{"formula": "ZrSnS₂Se₂", "sg": "C2, monoclinic", "xc": "PBE", "a-axis length [Å]": 8.662, "cell length b [Å]": 10.54, "cell length c [Å]": 6.085, "density [g cm⁻³]": 3.602, "mean NN distance [Å]": 2.467, "β (conventional cell) [deg]": 134.2}
{"formula": "Fe4Co5Pt", "sg": "Cmmm", "case": "-1% uniaxial strain along [001]", "xc": "PBEsol", "a-axis length [Å]": 2.824, "cell length b [Å]": 4.108, "cell length c [Å]": 19.73, "density [g cm⁻³]": 10.35, "mean NN distance [Å]": 2.388, "shortest Fe nearest-neighbour distance [Å]": 2.361}
{"formula": "ordered Mg₀.₃₇₅Zn₀.₆₂₅S₀.₅Se₀.₅", "sg": "Pm, monoclinic", "case": "-0.75% uniaxial strain along [010]", "xc": "PBEsol", "a-axis length [Å]": 9.471, "cell length b [Å]": 3.924, "cell length c [Å]": 9.478, "density [g cm⁻³]": 3.985, "mean NN distance [Å]": 2.384, "shortest Se nearest-neighbour distance [Å]": 2.423}
{"formula": "tetragonal calcium titanium oxide", "sg": "I4/mcm, tetragonal", "case": "-3% uniaxial strain along [110]", "lab value": "unstrained CaTiO3 (Pnma): density 4.1 g/cm³ (293 K); unstrained CaTiO3 (tetragonal I4/mcm): a = 5.498, c = 7.783 Å (high-temperature phase, above 1498 K transition)", "xc": "r2SCAN", "a-axis length [Å]": 5.302, "cell length c [Å]": 7.861, "density [g cm⁻³]": 4.089, "mean NN distance [Å]": 2.030, "shortest O nearest-neighbour distance [Å]": 1.904, "longest O–neighbour distance in the first coordination sphere [Å]": 1.965}
{"formula": "LaCuOS", "sg": "P4/nmm", "case": "+1% biaxial strain in the (110) plane", "lab value": "unstrained LaCuOS (P4/nmm): a = 3.996, c = 8.517 Å (diffraction); unstrained LaCuOS (P4/nmm): density 6.14 g/cm³ (measured density)", "xc": "PBE", "a-axis length [Å]": 4.000, "cell length c [Å]": 8.640, "density [g cm⁻³]": 6.019, "mean NN distance [Å]": 2.399, "shortest Cu nearest-neighbour distance [Å]": 2.429, "longest Cu–neighbour distance in the first coordination sphere [Å]": 2.429}
{"formula": "hexaindium heptasulfide", "sg": "P2₁/m, monoclinic", "case": "at 6 GPa", "lab value": "In6S7 (P21/m): a = 9.088 Å (on the paper's own axes)", "xc": "PBEsol", "a-axis length [Å]": 8.824, "cell length b [Å]": 3.770, "cell length c [Å]": 16.28, "density [g cm⁻³]": 5.714, "mean NN distance [Å]": 2.562, "mean first-shell distance ⟨R⟩ for the S site [Å]": 2.698}
{"formula": "Ga₂Al₂As₃Bi", "sg": "Pm, monoclinic", "case": "-0.5% uniaxial strain along [100]", "xc": "PBE", "a-axis length [Å]": 7.207, "cell length b [Å]": 4.189, "cell length c [Å]": 7.262, "density [g cm⁻³]": 5.033, "mean NN distance [Å]": 2.519, "shortest Al nearest-neighbour distance [Å]": 2.467}
{"formula": "ordered Cd₀.₅Hg₀.₅S₀.₅Te₀.₅", "sg": "R3m, rhombohedral", "xc": "PBEsol", "a-axis length [Å]": 4.375, "cell length c [Å]": 21.50, "density [g cm⁻³]": 6.606, "mean NN distance [Å]": 2.602, "shortest Te nearest-neighbour distance [Å]": 2.765, "longest Te–neighbour distance in the first coordination sphere [Å]": 2.815}
{"formula": "14H-silicon carbide", "lab value": "a = 3.08, c = 35.277 Å (diffraction); SiC (6H + 15R): density 3.22 g/cm³ (ceramic, hot-pressed, Archimedes water immersion)", "xc": "PBE", "a-axis length [Å]": 3.095, "cell length c [Å]": 35.42, "density [g cm⁻³]": 3.171, "mean NN distance [Å]": 1.895, "shortest interatomic distance involving Si [Å]": 1.894}
{"formula": "IrTe2", "sg": "P-3m1", "case": "+2.25% uniaxial strain along [11-20]", "lab value": "unstrained IrTe2 (CdI2 type, P-3m1): a = 3.93 Å; unstrained IrTe2 (P-3m1): density 10.3 g/cm³ (X-ray density)", "xc": "PBE+D3(BJ)", "a-axis length [Å]": 3.928, "cell length c [Å]": 5.261, "density [g cm⁻³]": 10.40, "mean NN distance [Å]": 2.658, "shortest Ir nearest-neighbour distance [Å]": 2.658, "longest Ir–neighbour distance in the first coordination sphere [Å]": 2.663}
{"formula": "Zn₂HfSnO₆", "sg": "R3, rhombohedral", "case": "at 16 GPa", "xc": "PBEsol", "a-axis length [Å]": 5.173, "cell length c [Å]": 13.68, "density [g cm⁻³]": 8.234, "mean NN distance [Å]": 1.961, "shortest Zn nearest-neighbour distance [Å]": 1.948, "longest Zn–neighbour distance in the first coordination sphere [Å]": 1.954}
{"formula": "CuFeC₂O₆", "sg": "R3̄, rhombohedral", "xc": "PBE", "a-axis length [Å]": 4.714, "cell length c [Å]": 15.34, "density [g cm⁻³]": 4.041, "mean NN distance [Å]": 1.466, "shortest Fe nearest-neighbour distance [Å]": 2.087, "longest Fe–neighbour distance in the first coordination sphere [Å]": 2.087}
{"formula": "LaBiAl₂O₆", "sg": "R32, rhombohedral", "case": "+2% biaxial strain in the (0001) plane", "xc": "r2SCAN", "a-axis length [Å]": 5.473, "cell length c [Å]": 12.93, "density [g cm⁻³]": 7.397, "mean NN distance [Å]": 2.035, "shortest Bi nearest-neighbour distance [Å]": 2.427, "longest Bi–neighbour distance in the first coordination sphere [Å]": 2.427}
{"formula": "ordered HgS₀.₅Se₀.₂₅Te₀.₂₅", "sg": "P3m1, trigonal", "case": "-2% biaxial strain in the (11-20) plane", "xc": "PBE", "a-axis length [Å]": 4.363, "cell length c [Å]": 28.35, "density [g cm⁻³]": 7.467, "mean NN distance [Å]": 2.632, "shortest S nearest-neighbour distance [Å]": 2.564, "longest S–neighbour distance in the first coordination sphere [Å]": 2.666}
{"formula": "Ta3NbTi2C6", "sg": "C2", "xc": "PBE", "a-axis length [Å]": 5.430, "cell length b [Å]": 9.401, "cell length c [Å]": 5.430, "density [g cm⁻³]": 10.21, "mean NN distance [Å]": 2.196, "β (conventional cell) [deg]": 109.5}
{"formula": "SrSnBr₄", "sg": "P4/nmm, tetragonal", "case": "at 2 GPa", "xc": "r2SCAN+rVV10", "a-axis length [Å]": 5.491, "cell length c [Å]": 11.47, "density [g cm⁻³]": 5.049, "mean NN distance [Å]": 2.918, "shortest Br nearest-neighbour distance [Å]": 2.689, "longest Br–neighbour distance in the first coordination sphere [Å]": 3.444}